Q: What does r²SCAN+rVV10 give for Ti2O3F2 (Cmmm)?
A: The volume per atom is 12.6 Å³ per atom.

Task: estimate the r2SCAN meta-GGA result for Mo3VAl8N16H8 (P63/mmc).
Answer: volume per atom 9.4 Å³ per atom

Q: What does r²SCAN+D4 give for the gallium chromium telluride Ga2CrTe3 (R3m)?
A: The volume per atom is 26.9 Å³ per atom.

Task: estimate the optB86b-vdW result for intermetallic Nb3Au2 (I4/mmm).
Answer: volume per atom 17.6 Å³ per atom
In experiments on Nb3Au2 (I4/mmm), the volume is 17.34 Å³/atom (diffraction).

Task: estimate the r2SCAN meta-GGA result for intermetallic LiPr2Ni2 (Cmmm).
Answer: volume per atom 23.1 Å³ per atom

Q: What does r2SCAN meta-GGA give for the scandium tungsten ruthenium boride Sc2WRu5B2 (P4/mbm)?
A: The volume per atom is 13.4 Å³ per atom.

Q: What does r²SCAN+rVV10 give for CdBe4Te5 (P-4m2)?
A: The volume per atom is 24.6 Å³ per atom.

Task: estimate the r2SCAN meta-GGA result for InNaSiO3 (Cc).
Answer: volume per atom 14.7 Å³ per atom

Q: What does r2SCAN meta-GGA give for Ni3Ge2 (P63/m)?
A: The volume per atom is 12.6 Å³ per atom.

Q: What does r2SCAN meta-GGA give for the sodium actinium cadmium oxide NaAc3CdO6 (R-3c)?
A: The volume per atom is 16.1 Å³ per atom.

Task: estimate the r²SCAN+rVV10 result for Li3Rh4AgCd4Sn4 (P-43m).
Answer: volume per atom 17.1 Å³ per atom

Task: estimate the HSE06 hybrid DFT result for Hf2SnO6 (Pbcn).
Answer: volume per atom 12.1 Å³ per atom

Task: estimate the r2SCAN meta-GGA result for intermetallic LiSc4Fe3Ir8 (Pm-3m).
Answer: volume per atom 14.9 Å³ per atom

Q: What does r2SCAN meta-GGA give for the copper niobium oxide Cu3Nb4O11 (R-3c)?
A: The volume per atom is 11.8 Å³ per atom.

Q: What does r2SCAN meta-GGA give for LaCuOTe (P21/m)?
A: The volume per atom is 20.5 Å³ per atom.

Q: What does r2SCAN meta-GGA give for the niobium ruthenium silicide Nb11RuSi24 (C222)?
A: The volume per atom is 14.4 Å³ per atom.

Task: estimate the r²SCAN+rVV10 result for the cesium gallium aluminum telluride Cs2GaAlTe4 (C2/c).
Answer: volume per atom 39.0 Å³ per atom

Q: What does r2SCAN meta-GGA give for the copper magnesium aluminum oxide CuMgAlO3 (R3m)?
A: The volume per atom is 10.1 Å³ per atom.

Task: estimate the r2SCAN meta-GGA result for Ni16Ge15Bi (Pm).
Answer: volume per atom 13.7 Å³ per atom

Q: What does r2SCAN meta-GGA give for intermetallic LiMnPtSn (F-43m)?
A: The volume per atom is 16.0 Å³ per atom.

Task: estimate the r²SCAN+rVV10 result for the calcium telluride CaTe2 (Pnnm).
Answer: volume per atom 36.4 Å³ per atom

Task: estimate the HSE06 hybrid DFT result for Ag24As7O32P (R3).
Answer: volume per atom 14.8 Å³ per atom

Q: What does r²SCAN+U give for Ca4Ni4MoO28P7 (P1)?
A: The volume per atom is 11.9 Å³ per atom.

Task: estimate the r2SCAN meta-GGA result for intermetallic AcNiAl (P4/nmm).
Answer: volume per atom 23.9 Å³ per atom

Task: estimate the r2SCAN meta-GGA result for Tb2Ge2O7 (terbium pyrogermanate) (C2/m).
Answer: volume per atom 14.2 Å³ per atom
In the lab, Tb2Ge2O7 (P41212) shows a volume of 13.32 Å³/atom (diffraction).

Q: What does r2SCAN meta-GGA give for the molybdenum nitride Mo11N16 (R-3m)?
A: The volume per atom is 10.0 Å³ per atom.

Q: What does r2SCAN meta-GGA give for Li3PtCu5Sn3 (Cmc21)?
A: The volume per atom is 15.3 Å³ per atom.

Task: estimate the r2SCAN meta-GGA result for the rhodium tantalum oxide RhTaO4 (Cmmm).
Answer: volume per atom 11.2 Å³ per atom

Task: estimate the r²SCAN+rVV10 result for GdIn6GaSe20 (P1).
Answer: volume per atom 28.2 Å³ per atom

Task: estimate the r2SCAN meta-GGA result for the calcium cobalt silicide CaCo7Si3 (I4/mmm).
Answer: volume per atom 12.7 Å³ per atom

Q: What does r2SCAN meta-GGA give for AlSiO3 (P-31m)?
A: The volume per atom is 10.7 Å³ per atom.

Task: estimate the r2SCAN meta-GGA result for LiSrYMg3N4 (P3m1).
Answer: volume per atom 13.2 Å³ per atom